DFT results

Measurements on NbN (hexagonal epsilon-NbN, P63/mmc) find a Poisson's ratio of 0.272 (ceramic, 300 K, ultrasonic interferometry), a longitudinal speed of sound of 8.77 km/s (ceramic, 300 K, ultrasonic interferometry) and a transverse speed of sound of 4.91 km/s (ceramic, 300 K, ultrasonic interferometry).
Q: What does DFT (PBEsol) give for delta′-NbN (space group P63/mmc) (started as P63/mmc)?
A: The stiffness matrix element C13 is 181.8 GPa, the stiffness matrix element C33 is 660.7 GPa, the stiffness matrix element C44 is 212.8 GPa, the Poisson's ratio (Voigt–Reuss–Hill average) is 0.246, the longitudinal sound velocity vl (polycrystalline) is 8.546 km s⁻¹ and the isotropic aggregate VS is 4.963 km s⁻¹.

As measured, unstrained InGaO3 (β-Ga2O3 type, C2/m) has a band gap of 3.3 eV (approximate).
Q: What does HSE06@PBE give for monoclinic InGaO3 (space group Cm) (+1.5% uniaxial strain along [010])?
A: The calculated minimum direct band gap is 2.851 eV.

Q: What does DFT (PBE) give for tetragonal TaNb2W4Al (space group P4/mmm) (+3.6% biaxial strain in the (110) plane, other dimensions held)?
A: The electronic density of states near the Fermi level (within about 0.2 eV) is 0.937 states/eV per atom, the total energy per atom referenced to zero strain is 59.51 meV/atom and the direction-averaged in-plane stress σip (positive for tension) is 14.68 GPa.

In experiments on Si0.75Ge0.25 (diamond-type random alloy, Fd-3m), the highest zone-centre phonon is 502 cm⁻¹ (film, 300 K, Raman scattering).
Task: estimate the GFN1-xTB (tight binding) result for GeSi3 (space group Pm) (remark: without LO-TO splitting).
Answer: highest optical phonon frequency at Γ 438 1/cm

Task: estimate the rigid-ion Morse (force field) result for Ba2ZrTiO6 (space group Pmm2) (-1% biaxial strain in the (001) plane) (remark: doubtful).
Answer: volume 14 Å3/atom

Task: estimate the DFT-LDA result for tetragonal PbCdF4 (space group P4/mmm) (remark: doubtful; without LO-TO splitting).
Answer: highest optical phonon frequency at Γ 380 1/cm

Task: estimate the r2SCAN+rVV10 result for mackinawite (ferrous sulfide) (space group P4/nmm).
Answer: stiffness matrix element C13 21.96 GPa, stiffness matrix element C33 39.83 GPa, stiffness matrix element C44 13.68 GPa and Poisson's ratio (Voigt–Reuss–Hill average) 0.259

Q: What does PET-OMAD-S+D3(BJ) (machine-learned potential) give for monoclinic InGaAl4N6 (space group Cm) (+1.6% biaxial strain in the (100) plane)?
A: The volume is 11 Å3/atom.

Task: estimate the DFT (PBEsol) result for cubic AgCu2Al (space group F-43m).
Answer: a 5.997 Å, ρ 8.068 g/cc and mean nearest-neighbor separation 2.597 Å

Q: What does optB88-vdW give for tetragonal TaNbRu2 (space group P4/mmm) (-1.6% biaxial strain in the (001) plane) (remark: doubtful)?
A: The total energy per atom referenced to zero strain is 7.347 meV/atom.

Q: What does MS2 give for trigonal W2Se3Te (space group P3m1)?
A: The calculated band-gap energy is 0.8 eV.

Q: What does DFT-LDA give for AgPO3 (space group R3m)?
A: The electron band mass is 0.43 mₑ.

Q: What does WC give for tetragonal LiPSe2 (space group P4/mmm) (remark: without LO-TO splitting)?
A: The highest optical phonon frequency at Γ is 378 1/cm.

Q: What does SCAN give for monoclinic scandium aluminate (ScAlO3) (space group Cm) (+1.5% biaxial strain in the (100) plane)?
A: The calculated band-gap energy is 4.6 eV.

Q: What does PET-OMAD-S (machine-learned potential) give for monoclinic In6PAs3Sb2 (space group Cm)?
A: The E_form is 0.0 eV atom⁻¹.

Task: estimate the SevenNet-0 (machine-learned potential) result for monoclinic Ti2TaNbSe8 (space group C2/m).
Answer: volume 23 Å3/atom

In the lab, unstrained Cu2ZnSnSe4 (tetragonal, I-4) shows a band gap of 1.0 eV.
Q: What does DFT (PBEsol) give for stannite CZTSe (+1.5% biaxial strain in the (100) plane)?
A: The calculated band-gap energy is 0.0 eV.

Q: What does DFT-LDA give for Cu2In3 (space group C2/m) (remark: doubtful: it includes the strain energy of another functional's geometry)?
A: The E_form is 0.2 eV atom⁻¹.

Q: What does DFT (PBE) give for monoclinic V2NbTa2C5 (space group Cm)?
A: The E_form is -0.6 eV atom⁻¹.

Task: estimate the DFT (PBE) result for orthorhombic V9GaGeSi (space group Pmm2).
Answer: maximum local spin moment 0.140 Bohr magnetons

Q: What does revTPSS give for monoclinic SnSi2O6 (space group C2) (+5.4% shear strain between [001] and [010])?
A: The calculated minimum direct band gap is 3.733 eV.

Task: estimate the PBE+D3(BJ) result for trigonal In2AlP2Sb (space group P3m1).
Answer: E_form -0.2 eV atom⁻¹

Q: What does DFT (PBEsol) give for orthorhombic hafnium orthosilicate (HfSiO4) (space group Cmmm)?
A: The calculated minimum direct band gap is 1.795 eV.

Q: What does GFN1-xTB (tight binding) give for rhombohedral AuAg5Cl6 (space group R3)?
A: The volume is 28 Å3/atom.

Q: What does LAK give for monoclinic Zr5C2N3 (space group C2/m) (remark: doubtful: it includes the strain energy of another functional's geometry)?
A: The E_form is -1.5 eV atom⁻¹.

Task: estimate the MACE-MPA-0 (machine-learned potential) result for ZrC (space group Fm-3m) (on the lattice of NbC) (remark: without LO-TO splitting).
Answer: highest optical phonon frequency at Γ 477 1/cm

Task: estimate the WC result for monoclinic MnSe2O6 (space group P21/c) (-1.5% uniaxial strain along [001]).
Answer: net spin moment 0.3 Bohr magnetons per atom

Task: estimate the rev-vdW-DF2 result for trigonal Cu3Fe3SSe5 (space group P3m1) (+1% biaxial strain in the (0001) plane).
Answer: a 3.864 Å, lattice parameter c 17.96 Å, ρ 5.614 g/cc, mean nearest-neighbor separation 2.341 Å, shortest Se–X distance (X in the first shell) 2.343 Å and longest Se bond length in the first coordination shell 2.556 Å

Task: estimate the revPBE result for a sheet of HfZrS2Se2 (+1% biaxial strain in its plane).
Answer: electron affinity 5.1 eV

Q: What does DFT (PBE) give for β-Sn3N4 (space group P63/m) (-0.75% uniaxial strain along [0001])?
A: The total energy per atom referenced to zero strain is 0.609 meV/atom and the uniaxial normal stress (compression negative) is -1.538 GPa.

Q: What does DFT (r2SCAN) give for orthorhombic AuCu9In2 (space group Cmmm) (at 6 GPa)?
A: The a is 5.245 Å, the b lattice parameter is 15.89 Å, the lattice parameter c is 3.770 Å, the ρ is 10.55 g/cc, the mean nearest-neighbor separation is 2.611 Å and the mean distance d_avg of the 12 nearest atoms from the Cu site is 2.646 Å.

Task: estimate the SevenNet-0 (machine-learned potential) result for trigonal Sn2CdSeTe2 (space group P3m1).
Answer: softest optical mode frequency at q = 0 (negative if unstable) 20.63 1/cm